Simulation summary

Crystal; Space group; Case; experiment; Method; Remark; Result
C32H22Br2O2; P-1; at 2 GPa; -; HSE06+D3(BJ); -; calculated smallest direct gap 3.676 eV
NiFe7; #47; biaxially strained by -2.25% in the (001) plane; -; r2SCAN; -; net spin moment 2.45 μ_B/atom
La4Mg4N4SO3; #8; biaxially strained by +3% in the (001) plane; -; r2SCAN; -; "ΔE vs. the undeformed cell 8.911 meV atom⁻¹; average in-plane normal stress (+ tensile, − compressive) 2.789 GPa"
Ni4BPb; P4/mmm; -; -; LDA; -; electronic density of states near the Fermi level (within about 0.2 eV) 0.605 states/eV per atom
Sn5AuCo4; #123; in the Co4AuGa5 lattice; -; r2SCAN; -; "electronic density of states near the Fermi level (within about 0.2 eV) 0.506 states/eV per atom; spin polarization near the Fermi level -43.24 %; largest on-site spin moment 0.641 Bohr magnetons"
Sn2NiCo; #11; -; -; PBEsol; without LO-TO splitting; ω_max(Γ) 244 cm⁻¹
CaAs; #189; uniaxial strain ∥ [0001]: +0.5%; -; vdW-DF-C09; -; electronic density of states near the Fermi level (within about 0.4 eV) 0.127 states/eV per atom
Mo2TaZrS8; #25; biaxially strained by +2% in the (010) plane; -; rev-vdW-DF2; -; atomic volume 19.7 Å³/atom
NiCo3Ir; #44; -; -; HSE06; -; "electronic density of states near the Fermi level (within about 0.4 eV) 0.409 states/eV per atom; largest on-site spin moment 2.152 Bohr magnetons"
BiMg2KRbSb; #39; -; -; rMS-RPBEl; doubtful: it includes the strain energy of another functional's geometry; energy relative to the Imm2 ordering -0.254 meV atom⁻¹
NiPt2CoMo4; #38; -; -; PBEsol; -; electronic density of states near the Fermi level (within about 0.2 eV) 1.010 states/eV per atom
GaBP2; #156; biaxially strained by +1.6% in the (11-20) plane; -; r2SCAN; -; relative change in the (11-20) interplanar spacing -0.593 %
CoTa; #129; -; -; optB88-vdW; -; "electronic density of states near the Fermi level (within about 0.2 eV) 1.220 states/eV per atom; average Fermi velocity 2.678 10⁵ m/s"
Fe2Si; #164; uniaxial strain ∥ [0001]: +1.6%; -; PBEsol; -; "electronic density of states near the Fermi level (within about 0.2 eV) 0.605 states/eV per atom; spin polarization near the Fermi level 49.93 %; largest on-site spin moment 2.533 Bohr magnetons; MAE per atom (> 0 for easy axis) -0.034 meV atom⁻¹; MAE density (easy axis if positive) -0.513 MJ/m³; element-resolved orbital moment for the most magnetic element 0.015 Bohr magnetons"
GaMn4C2As; #187; P = 4.5 GPa; -; mTASK; -; "reflectivity at 589 nm 55.15 %; n at 589 nm 2.554; k (589 nm) 3.186; n at 193 nm 2.031; k (193 nm) 2.504"
Sc2SiSe; #166; +3% uniaxial deformation along [11-20], cell otherwise fixed; -; PBEsol; -; "electronic density of states near the Fermi level (within about 0.2 eV) 0.263 states/eV per atom; average Fermi velocity 4.830 10⁵ m/s; ΔE vs. the undeformed cell 6.624 meV atom⁻¹; applied uniaxial stress (σ > 0 for tension) 3.657 GPa"
Mg2PbSnSe2Te2; #156; biaxially strained by -1% in the (0001) plane; -; HSE06; -; calculated electronic band gap 1.44 eV
Ag2Ir5; I4/mmm; -; -; LDA; -; electronic density of states near the Fermi level (within about 0.2 eV) 0.819 states/eV per atom
Zn2BeSe2Te; #156; -; -; SevenNet-l3i5 (machine-learned potential); -; enthalpy of formation -0.61 eV per atom
C18H14O2S2; P-1; at 4 GPa; -; rev-vdW-DF2; doubtful; me* 0.90 m0
wurtzite-stannite Cu2ZnGeS4; Pmn21; -; smallest direct gap = 2.38 eV (300 K, electrolyte electroreflectance); HSE06; -; "calculated smallest direct gap 1.912 eV; orientationally averaged effective hole mass (harmonic average) 0.589 m0"
C2H6N4Se2; #14; biaxially strained by +1.5% in the (001) plane; -; HSE06+D3(BJ); -; me* 2.57 m0
ordered CaMgSi0.5Ge0.5; #8; -; -; r2SCAN; -; enthalpy of formation -0.58 eV per atom
Ta4AuC2As; P-6m2; +0.8% biaxial strain in the (0001) plane; -; TM; -; calculated electronic band gap 0.00 eV
IrCu4Al5; C2/m; -; -; HSE06; -; calculated electronic band gap 0.00 eV
Co6IrTa; #123; -; -; r2SCAN; -; calculated electronic band gap 0.00 eV
beta-O; R-3m; +1% biaxial strain in the (0001) plane; -; rVV10; doubtful: two programs disagree under rVV10; orientationally averaged effective hole mass (harmonic average) 4.182 m0
ReMoW2Se8; #44; -; -; rev-vdW-DF2; -; calculated electronic band gap 0.00 eV
C6H18SSi2; C2/c; at 2 GPa; -; r2SCAN+rVV10; doubtful; orientationally averaged effective hole mass (harmonic average) 3.057 m0
Ba2CN2H2; #164; -; -; PBEsol; -; static relative permittivity 9.2
TiLa2GeO7; #36; -; -; MACE-MPA-0 (machine-learned potential); -; atomic volume 12.9 Å³/atom
Mg3Au4Zr2; #12; in the Zr2Au4Zn3 lattice; -; AM05; -; calculated electronic band gap 0.00 eV